Calculated properties

Task: estimate the MACE-MPA-0 (machine-learned potential) result for Rb4TeSSe4 in Cm.
Answer: V/N 37.0 Å³ per atom

Q: What does r2SCAN+D3(BJ) give for LaFCl2 in R3m?
A: The V/N is 23.8 Å³ per atom.

Task: estimate the DFT-r2SCAN result for monoclinic Hf$_{5}$Zr$_{3}$Pt$_{2}$Cu$_{2}$ in Cm (at 3 GPa).
Answer: V/N 18.8 Å³ per atom

Q: What does DFT-r2SCAN give for monoclinic NbVMo$_{4}$ in P2$_{1}$/m (-1.2% biaxial strain in the (001) plane)?
A: The V/N is 15.4 Å³ per atom.

Experimentally, unstrained PbO (P4/nmm) has a volume of 19.68 Å³/atom (77 K, diffraction).
Q: What does DFT (LDA) give for alpha-PbO in P4/nmm (-1% uniaxial strain along [110])?
A: The V/N is 18.7 Å³ per atom.

Q: What does DFT-r2SCAN give for HfZr4Hg in P4/mmm?
A: The V/N is 22.5 Å³ per atom.

Q: What does DFT-r2SCAN give for tetragonal Au$_{2}$AlAsSe$_{4}$ in I$\bar{4}$?
A: The V/N is 25.8 Å³ per atom.

Q: What does HSE12 give for Ti2MnFeIr2Al2 in P-4m2 (remark: doubtful: the cell isn't fully relaxed)?
A: The V/N is 13.9 Å³ per atom.

Q: What does DFT-r2SCAN give for orthorhombic Cs$_{4}$Ca$_{4}$AsPSb$_{2}$ in Aem2 (at 1.5 GPa)?
A: The V/N is 37.6 Å³ per atom.

Task: estimate the DFT-r2SCAN result for orthorhombic Pt$_{5}$NiAl$_{6}$ in Cmmm.
Answer: V/N 14.0 Å³ per atom

Q: What does PET-OMat-S (machine-learned potential) give for Ti4Co3Ni in Amm2?
A: The V/N is 13.5 Å³ per atom.

Q: What does DFT-r2SCAN give for rhombohedral CsNa$_{2}$Sb in R3m?
A: The V/N is 43.1 Å³ per atom.

Q: What does SevenNet-l3i5 (machine-learned potential) give for orthorhombic LaAuCu$_{2}$ in Cmcm?
A: The V/N is 19.6 Å³ per atom.

Task: estimate the r2SCAN+D3(BJ) result for Cu2TeI6 in R-3.
Answer: V/N 35.4 Å³ per atom

Q: What does DFT-r2SCAN give for tetragonal ordered Ag$_{2}$Te$_{0.5}$Se$_{2.5}$ in I4/m?
A: The V/N is 21.9 Å³ per atom.

Q: What does N12 give for orthorhombic SrCa$_{2}$MoN$_{4}$ in Pmn2$_{1}$ (at 8 GPa)?
A: The V/N is 13.8 Å³ per atom.

Q: What does HSE06+D3 give for MgSn2O3 in C2/m (-1% biaxial strain in the (001) plane)?
A: The V/N is 16.4 Å³ per atom.

Task: estimate the DFT-PBEsol result for tetragonal LiCuGa$_{2}$Te$_{4}$ in I$\bar{4}$2m.
Answer: V/N 27.7 Å³ per atom

Task: estimate the DFT-PBEsol result for rhombohedral Hf$_{3}$Zr$_{3}$PtLi in R3.
Answer: V/N 19.7 Å³ per atom

Q: What does HSE12 give for tetragonal Ni$_{12}$AlSi$_{3}$ in P4/mmm?
A: The V/N is 10.4 Å³ per atom.

Task: estimate the DFT-r2SCAN result for orthorhombic Ru$_{2}$PdNi$_{3}$GeSi$_{2}$ in Ama2.
Answer: V/N 12.4 Å³ per atom

Q: What does SOGGA11 give for rhombohedral CuInSn in R$\bar{3}$m?
A: The V/N is 22.7 Å³ per atom.

Task: estimate the DFT-r2SCAN result for hexagonal CuCN in P6mm.
Answer: V/N 15.8 Å³ per atom

Task: estimate the PET-OMat-S (machine-learned potential) result for tetragonal URhSn$_{5}$ in P4/mmm.
Answer: V/N 23.8 Å³ per atom

Task: estimate the DFT-HSE06 result for monoclinic Nb$_{2}$IrAl$_{5}$ in C2/m.
Answer: V/N 15.8 Å³ per atom

Q: What does SevenNet-l3i5 (machine-learned potential) give for tetragonal Cu$_{2}$CdGeTe$_{4}$ in I$\bar{4}$ (-3% biaxial strain in the (001) plane)?
A: The V/N is 29.0 Å³ per atom.

Q: What does DFT (LDA) give for CsCl-type PdIn?
A: The V/N is 16.9 Å³ per atom.

Task: estimate the DFT-PBEsol result for rhombohedral Ca$_{2}$Au$_{3}$Ga in R$\bar{3}$m.
Answer: V/N 20.2 Å³ per atom

Task: estimate the MACE-MPA-0+D3(BJ) (machine-learned potential) result for rhombohedral Ga$_{2}$AsPO$_{6}$ in R3m.
Answer: V/N 13.0 Å³ per atom

Q: What does AM05 give for tetragonal K$_{2}$NiH$_{4}$ in I4/mmm?
A: The V/N is 12.9 Å³ per atom.

Q: What does DFT (LDA) give for Cs2KZrOF5 in I4mm?
A: The V/N is 18.4 Å³ per atom.

Q: What does revTPSS give for hexagonal MgPtGa in P$\bar{6}$m2 (remark: doubtful: the cell isn't fully relaxed)?
A: The V/N is 16.1 Å³ per atom.